Computed values

According to GGA-PBEsol, MoZrN2 (#187) has a heat of formation of -1.07 eV atom⁻¹. At the PBEsol+D3 level, Zn5MgS5Se (#156) (remark: doubtful: it includes the strain energy of another functional's geometry) shows a heat of formation of -0.96 eV atom⁻¹. At the PET-OMat-S (machine-learned potential) level, GaV4GeC2 (#187) shows a heat of formation of -0.54 eV atom⁻¹. According to BEEF-vdW, Ag2HgSnSe4 (I-42m) has a heat of formation of -0.21 eV atom⁻¹. According to optB88-vdW, TlMgKF4 (#107) has a heat of formation of -3.11 eV atom⁻¹. According to AM05+SOC, Ag2Sc3 (#164) (remark: doubtful: it includes the strain energy of another functional's geometry) has a heat of formation of -0.04 eV atom⁻¹. According to r2SCAN+SOC, Sn2YN3 (#139) has a heat of formation of -0.21 eV atom⁻¹. As measured, Na2O (Fm-3m) has a formation enthalpy of -418 kJ/mol, or -1.444 eV/atom (298 K, NIST-JANAF thermochemical tables). According to LDA, sodium oxide (#136) has a heat of formation of -1.35 eV atom⁻¹. At the HSE06 level, Ga2AgLa (#166) shows a heat of formation of -0.52 eV atom⁻¹. According to optPBE-vdW, Cd5S3SeTe (#160) (remark: doubtful: it includes the strain energy of another functional's geometry) has a heat of formation of -0.61 eV atom⁻¹. At the r²SCAN level, Si3Ge2Sn (I-4m2) shows a heat of formation of 0.07 eV atom⁻¹. At the GGA-PBEsol level, VTa2MoC3 (#160) shows a heat of formation of -0.48 eV atom⁻¹. At the GGA-PBEsol level, ordered AlP0.625Sb0.375 (#6) shows a heat of formation of -0.35 eV atom⁻¹. According to r²SCAN, CuBa4LiC2O10 (#121) has a heat of formation of -2.33 eV atom⁻¹. At the r²SCAN level, NbNaK2Se4 (#121) shows a heat of formation of -1.27 eV atom⁻¹. At the r²SCAN level, Mg7ZnO8 (R-3m) shows a heat of formation of -2.86 eV atom⁻¹. At the PET-MAD-S 1.6+D3(BJ) (machine-learned potential) level, K4InIBr4 (I4/m) shows a heat of formation of -1.84 eV atom⁻¹. At the mBEEF level, Mg3Zn3S2Se2Te2 (C2) (remark: doubtful: it includes the strain energy of another functional's geometry) shows a heat of formation of -1.02 eV atom⁻¹. According to GGA-PBEsol, scandium vanadate (#13) has a heat of formation of -2.93 eV atom⁻¹. According to BEEF-vdW, Ga5IrTa (#123) has a heat of formation of -0.14 eV atom⁻¹. According to HSE06, RuW2Ta3 (#123) has a heat of formation of -0.31 eV atom⁻¹. According to PET-MAD-S 1.6 (machine-learned potential), NbTl2FrS4 (#121) has a heat of formation of -1.03 eV atom⁻¹. At the optB86b-vdW level, PbMgCs2Se4 (#121) shows a heat of formation of -0.93 eV atom⁻¹. According to r²SCAN, Zn2AuBa (#166) has a heat of formation of -0.42 eV atom⁻¹.